Computed values

compound & space group & functional & result & experiment \\
\hline
Pb7SSe5Te & R3m & PET-OMat-S (machine-learned potential) & G_VRH 21.88 GPa; modulus of elasticity (Hill average) 55.96 GPa; c11 70.68 GPa; c12 23.44 GPa; c13 33.40 GPa; c33 57.64 GPa & - \\
In2AlGaSe4 & C2 & DFT (PBEsol) & G_VRH 6.69 GPa; modulus of elasticity (Hill average) 16.13 GPa; Poisson's ratio ν_H in the Hill approximation 0.205; aggregate compressional wave velocity V_P 1.924 km s⁻¹; S-wave velocity of the polycrystalline material 1.172 km s⁻¹ & - \\
NiCo2Cd3 & P4/mmm & PET-OMat-S (machine-learned potential) & G_VRH 25.74 GPa; modulus of elasticity (Hill average) 71.43 GPa; c11 109.0 GPa; c12 107.1 GPa; c13 102.0 GPa; c33 111.0 GPa & - \\
Na2Mg2PBi & P4mm & DFT (PBEsol) & G_VRH 17.98 GPa; modulus of elasticity (Hill average) 45.33 GPa; c11 71.27 GPa; c12 6.57 GPa; c13 17.58 GPa & - \\
WCo3In2 & P4/mmm & PET-OMat-S (machine-learned potential) & G_VRH 46.02 GPa; modulus of elasticity (Hill average) 124.8 GPa; c11 183.1 GPa; c12 99.69 GPa; c13 145.2 GPa; c33 189.6 GPa & - \\
NiIn4Cu2 & I4/mmm & SevenNet-0 (machine-learned potential) & G_VRH 14.64 GPa; modulus of elasticity (Hill average) 41.61 GPa; c11 97.24 GPa; c12 81.46 GPa; c13 81.51 GPa; c33 106.6 GPa & - \\
Sn3Si2 & R3m & GFN1-xTB (tight binding) & G_VRH 20.67 GPa; modulus of elasticity (Hill average) 55.95 GPa; c11 94.33 GPa; c12 50.82 GPa; c13 45.34 GPa; c33 100.8 GPa & - \\
TlInBi2O8 & C2/m & SevenNet-0 (machine-learned potential) & G_VRH 10.49 GPa; modulus of elasticity (Hill average) 28.46 GPa; highest Γ-point phonon frequency of the simulation cell 583.3 cm^-1; Poisson's ratio ν_H in the Hill approximation 0.356; aggregate compressional wave velocity V_P 2.564 km s⁻¹; S-wave velocity of the polycrystalline material 1.211 km s⁻¹ & - \\
strontium yttrium oxide & Fd-3m & SevenNet-l3i5 (machine-learned potential) & G_VRH 39.98 GPa; modulus of elasticity (Hill average) 106.7 GPa; c11 140.8 GPa; c12 90.36 GPa; c44 54.45 GPa; highest Γ-point phonon frequency of the simulation cell 535.2 cm^-1 & SrY2O4 (Pnma): shear modulus = 64 GPa (polycrystal, 99% dense, ultrasonic pulse-echo); SrY2O4 (orthorhombic, Pnma): Young's modulus = 162 GPa \\
thionyl dichloride & P2_1/m & SevenNet-l3i5+D3(BJ) (machine-learned potential) & G_VRH 3.74 GPa; modulus of elasticity (Hill average) 9.78 GPa; Poisson's ratio ν_H in the Hill approximation 0.307 & - \\
WAlS3O & P-1 & PET-OMAD-S (machine-learned potential) & G_VRH 47.32 GPa; modulus of elasticity (Hill average) 111.5 GPa; highest Γ-point phonon frequency of the simulation cell 698.5 cm^-1; Poisson's ratio ν_H in the Hill approximation 0.178; aggregate compressional wave velocity V_P 4.849 km s⁻¹; S-wave velocity of the polycrystalline material 3.035 km s⁻¹ & - \\
Ca2TiGeO6 & Fm-3m & rigid-ion Morse (force field) & G_VRH 114.1 GPa; modulus of elasticity (Hill average) 286.5 GPa; c11 311.4 GPa; c12 137.7 GPa; c44 136.9 GPa; Poisson's ratio ν_H in the Hill approximation 0.256 & - \\
Mo2SnPb3 & Fmm2 & PET-OMat-S (machine-learned potential) & G_VRH 50.93 GPa; modulus of elasticity (Hill average) 129.6 GPa; highest Γ-point phonon frequency of the simulation cell 190.0 cm^-1; formation energy referenced to the I4/mcm phases of MoSn2 and MoPb2 10.41 meV/atom; Poisson's ratio ν_H in the Hill approximation 0.272; aggregate compressional wave velocity V_P 3.788 km s⁻¹ & - \\
YAgSe2 & P-42_1m & PET-MAD-S 1.6 (machine-learned potential) & G_VRH 28.65 GPa; modulus of elasticity (Hill average) 73.31 GPa; c11 89.94 GPa; c12 39.21 GPa; c13 39.84 GPa; c33 80.96 GPa & - \\
Na2CuAg3Cl6 & C2 & DFT (PBEsol) & G_VRH 3.02 GPa; modulus of elasticity (Hill average) 8.65 GPa; highest Γ-point phonon frequency of the simulation cell 242.3 cm^-1; Poisson's ratio ν_H in the Hill approximation 0.433; aggregate compressional wave velocity V_P 2.674 km s⁻¹; S-wave velocity of the polycrystalline material 0.919 km s⁻¹ & - \\
SnHf2SiO8 & Immm & PET-OMAD-S (machine-learned potential) & G_VRH 100.9 GPa; modulus of elasticity (Hill average) 262.2 GPa; Poisson's ratio ν_H in the Hill approximation 0.300; aggregate compressional wave velocity V_P 6.702 km s⁻¹; S-wave velocity of the polycrystalline material 3.585 km s⁻¹; Θ_D (elastic) 533.8 K & - \\
Al6Sn5 & R-3c & DFT (PBEsol) & G_VRH 30.58 GPa; modulus of elasticity (Hill average) 77.36 GPa; c11 92.29 GPa; c12 31.17 GPa; c13 32.51 GPa; c33 119.9 GPa & - \\
CsRbIn2Cl6 & Cm & PET-OMAD-S+D3(BJ) (machine-learned potential) & G_VRH 4.31 GPa; modulus of elasticity (Hill average) 11.35 GPa; Poisson's ratio ν_H in the Hill approximation 0.316; aggregate compressional wave velocity V_P 2.182 km s⁻¹; S-wave velocity of the polycrystalline material 1.133 km s⁻¹; Θ_D (elastic) 118.1 K & - \\
MnNiP4 & P2/m & SevenNet-l3i5 (machine-learned potential) & G_VRH 48.55 GPa; modulus of elasticity (Hill average) 130.3 GPa; Poisson's ratio ν_H in the Hill approximation 0.342; aggregate compressional wave velocity V_P 6.412 km s⁻¹; S-wave velocity of the polycrystalline material 3.139 km s⁻¹; Θ_D (elastic) 442.6 K & - \\
In6Si5 & R-3c & PET-MAD-S 1.6 (machine-learned potential) & G_VRH 27.75 GPa; modulus of elasticity (Hill average) 71.95 GPa; c11 92.50 GPa; c12 41.69 GPa; c13 37.65 GPa; c33 111.6 GPa & - \\
NaAgN2O6 & R-3 & PBEsol+D3(BJ) & G_VRH 12.50 GPa; modulus of elasticity (Hill average) 34.08 GPa; highest Γ-point phonon frequency of the simulation cell 1349 cm^-1; formation energy referenced to the R-3c phases of NaNO3 and AgNO3 -1.753 meV/atom; Poisson's ratio ν_H in the Hill approximation 0.363; aggregate compressional wave velocity V_P 4.082 km s⁻¹ & - \\
ScAlSi & Cmcm & PET-OMat-S (machine-learned potential) & G_VRH 65.84 GPa; modulus of elasticity (Hill average) 160.5 GPa; Poisson's ratio ν_H in the Hill approximation 0.218; aggregate compressional wave velocity V_P 7.577 km s⁻¹; S-wave velocity of the polycrystalline material 4.548 km s⁻¹; Θ_D (elastic) 578.1 K & - \\
YPd4Ag & F-43m & PET-OMat-S (machine-learned potential) & G_VRH 45.29 GPa; modulus of elasticity (Hill average) 120.9 GPa; c11 169.3 GPa; c12 98.52 GPa; c44 53.43 GPa; Poisson's ratio ν_H in the Hill approximation 0.335 & - \\
Sc2Y3AlN6 & Cmmm & DFT (PBEsol) & G_VRH 125.7 GPa; modulus of elasticity (Hill average) 307.7 GPa; Poisson's ratio ν_H in the Hill approximation 0.224; aggregate compressional wave velocity V_P 8.244 km s⁻¹; S-wave velocity of the polycrystalline material 4.917 km s⁻¹; Θ_D (elastic) 699.1 K & - \\
InBiTe2 & R3m & MACE-MPA-0 (machine-learned potential) & G_VRH 12.12 GPa; modulus of elasticity (Hill average) 31.42 GPa; c11 41.76 GPa; c12 16.78 GPa; c13 17.29 GPa; c33 45.37 GPa & - \\
CsLi2P & Pmmn & DFT (PBEsol) & G_VRH 12.83 GPa; modulus of elasticity (Hill average) 32.20 GPa; Poisson's ratio ν_H in the Hill approximation 0.255; aggregate compressional wave velocity V_P 3.578 km s⁻¹; S-wave velocity of the polycrystalline material 2.051 km s⁻¹ & - \\
Au7Sn & Fm-3m & PET-MAD-S 1.6 (machine-learned potential) & G_VRH 14.34 GPa; modulus of elasticity (Hill average) 41.26 GPa; c11 131.3 GPa; c12 103.5 GPa; c44 14.61 GPa; Poisson's ratio ν_H in the Hill approximation 0.439 & - \\
Ni6GaAs & P4/mmm & PET-OMat-S (machine-learned potential) & G_VRH 80.60 GPa; modulus of elasticity (Hill average) 210.6 GPa; c11 261.4 GPa; c12 143.3 GPa; c13 140.0 GPa; c33 261.2 GPa & - \\
CaRuRhAs2 & I-4m2 & PET-MAD-S 1.6 (machine-learned potential) & G_VRH 31.65 GPa; modulus of elasticity (Hill average) 82.55 GPa; c11 175.1 GPa; c12 68.54 GPa; c13 52.61 GPa; c33 56.73 GPa & - \\
GeGaSbSe & P3m1 & SevenNet-0+D3(BJ) (machine-learned potential) & G_VRH 14.23 GPa; modulus of elasticity (Hill average) 38.67 GPa; c11 64.53 GPa; c12 33.05 GPa; c13 33.44 GPa; c33 85.94 GPa & - \\
BaMgAg2 & R-3m & PET-OMat-S (machine-learned potential) & G_VRH 14.20 GPa; modulus of elasticity (Hill average) 37.26 GPa; c11 62.44 GPa; c12 29.92 GPa; c13 19.12 GPa; c33 44.56 GPa & - \\
CuCoZnGa & F-43m & MACE-MPA-0 (machine-learned potential) & G_VRH 37.09 GPa; modulus of elasticity (Hill average) 102.3 GPa; c11 152.1 GPa; c12 135.9 GPa; c44 88.61 GPa; Poisson's ratio ν_H in the Hill approximation 0.379 & - \\